At the PBE level, a neutral Nb-on-Ta antisite in TaNbC2 (P4/mmm) (32-atom cell) shows a density of states within about 0.4 eV of the Fermi level of 0.339 states/eV per atom.
At the PBE level, the (110) facet of TaW$_{3}$ (Fm$\bar{3}$m, #225) (film 9.0 angstroms in thickness) shows a computed band gap of 0.0 eV.
According to PBEsol, the (010) surface of In2GaAsSb2 (Imm2) (8.6 Å film) has a work function of 4.6 eV.
According to PBEsol, a neutral O vacancy (5-fold site) in Ba2CoO4 (Pnma) (28-atom cell) (remark: not the ground state) has a net spin moment of the cell of 18 μB and a largest spin moment on one atom of 2.683 μB.
According to HSE06, a freestanding sheet of CrPSe$_{4}$ (C2/m, #12) (thickness of 2 layers) has a computed band gap of 1.0 eV.
According to HSE06, HfTiN2Cl2 (P21/m) has a computed band gap of 2.1 eV.
Measurements on Fe3C (Pnma) find a saturation moment per atom of 1.2 μB (cementite, 291 K, average per Fe atom at 18 C). According to PBE, cohenite (iron carbide) has a net magnetic moment of 1.4 μB/atom.
At the PBEsol level, an Ag substitutional on Si in GeSiO$_{4}$ (Cmmm, #65) (1/4 substitution) (remark: doubtful) shows a net spin moment of the cell of 0.500 μB and a largest spin moment on one atom of 0.177 μB.
At the PBE level, ScTaC$_{2}$ (R$\bar{3}$m, #166) shows a formation energy of -0.8 eV/atom.
At the rVV10 level, the (001) surface of rock-salt ScC (Fm-3m) (18.5 Å film) shows a density of states within about 0.2 eV of the Fermi level of 0.790 states/eV per atom.
According to PBEsol, the (10-10) surface of ZrTa2C3 (P-3m1) (5.5 Å film) has a surface energy of 4.0 J/m2.
At the PBE level, corundum-type cobalt(III) oxide shows a volume of 9 Å³/atom.
According to PBEsol, an O substitutional on C (site 1 of 2) in Ti$_{6}$AlSiC$_{4}$ (P$\bar{6}$m2, #187) (1/16 substitution) has a density of states within about 0.4 eV of the Fermi level of 0.332 states/eV per atom.
According to PBEsol, a W substitutional on Hf in HfTa$_{2}$NbN$_{4}$ (P$\bar{6}$m2, #187) (1/4 substitution) has a density of states within about 0.4 eV of the Fermi level of 0.244 states/eV per atom.
At the PBE level, the (11$\bar{2}$0) facet of BaAg$_{2}$S$_{2}$ (P$\bar{3}$m1, #164) (film 6.5 angstroms in thickness) (remark: doubtful: it includes the strain energy of another functional's geometry) shows a surface energy of 0.5 J/m2.
At the mBJ level, a Bi substitutional on S (next to 3 Cd and 1 Zn) in CdZnS$_{2}$ (P3m1, #156) (1/18 substitution) (remark: doubtful) shows a net spin moment of the cell of 1 μB.
Experimentally, MoTe2 (P63/mmc) has a volume of 24.96 Å³/atom (diffraction). According to rev-vdW-DF2, MoTe$_{2}$ (molybdenum ditelluride) (P2$_{1}$/m, #11) has a volume of 25 Å³/atom.
Measurements on undoped ZnCd3O4 (alloy, Fm-3m) find an optical gap of 2.8 eV. At the HSE06+D3(BJ)-ATM level, a neutral vacant Zn site in ZnCd$_{3}$O$_{4}$ (P$\bar{4}$3m, #215) (calculated in a cell of 32 atoms) shows a computed widest gap near the Fermi level of 0.977 eV, a computed gap between filled and empty levels of 0.000 eV and a largest spin moment on one atom of 0.384 μB.
At the PBE+D3(BJ) level, a freestanding sheet of Hf$_{2}$Te$_{3}$S$_{3}$ (Pm, #6) (1L) shows a computed band gap of 0.0 eV.
According to PBEsol, a Cl substitutional on Se in MgCdSe$_{2}$ (I$\bar{4}$2d, #122) (1/16 substitution) has a lattice constant a of 6.042 Å, a lattice constant c of 12.05 Å, a mean distance from the doped site to its 4 nearest neighbours of 2.742 Å and a change in volume per atom of 1.194 %.
According to PET-MAD-S 1.6 (machine-learned potential), Ca$_{2}$Si$_{3}$B (R32, #155) has a volume of 18 Å³/atom.
According to r2SCAN, AgCuIn$_{4}$ (I422, #97) has a density of states within about 0.4 eV of the Fermi level of 0.384 states/eV per atom.
At the PBEsol level, Ti$_{2}$CN (R$\bar{3}$m, #166) shows a lattice constant a of 3.001 Å and a lattice constant c of 14.75 Å.
At the PBE level, GeSi$_{4}$C$_{5}$ (I$\bar{4}$m2, #119) shows a lattice constant a of 3.135 Å and a lattice constant c of 22.15 Å.
At the LDA level, La$_{4}$Mn$_{3}$Co$_{5}$Ge$_{4}$ (R3m, #160) shows a volume of 18 Å³/atom.
At the SevenNet-l3i5 (machine-learned potential) level, the (110) facet of eta-AuSn$_{4}$ (Ccce, #68) (film 5.8 angstroms in thickness) shows a surface energy of 0.2 J/m2.
At the PBEsol level, a film, in (10$\bar{1}$0) orientation, of Pd (palladium) (roughly 9 Å in thickness, outermost Pd sites occupied by Ru) shows a mean distance to the nearest neighbour of 2.627 Å, a height between the outermost atoms of 6.847 Å and a distance from a replaced site to the nearest atom of the rest of the film of 2.627 Å.
At the LDA level, a film, in (10$\bar{1}$0) orientation, of VP (vanadium phosphide) (roughly 8 Å in thickness, outermost P sites occupied by Se) (remark: doubtful) shows a work function of 4.5 eV.
At the PBEsol level, ZnCdTe$_{2}$ (P4/mmm, #123) shows a density of states within about 0.4 eV of the Fermi level of 0.388 states/eV per atom and an energy of mixing from CdTe and ZnTe in the Fm-3m structure of 31.55 meV/atom.
According to revTPSS, Al2AsPO8 (I-4) has a mean electron effective mass of 0.72 m_e.
At the LDA level, the (010) facet of ScTiN$_{2}$ (Pmmn, #59) (film 6.6 angstroms in thickness) shows a computed band gap of 0.0 eV.
At the PET-OMAD-S (machine-learned potential) level, Hf$_{3}$CN$_{2}$ (I4/mmm, #139) (remark: without LO-TO splitting) shows a highest zone-center phonon frequency of 600 cm-1.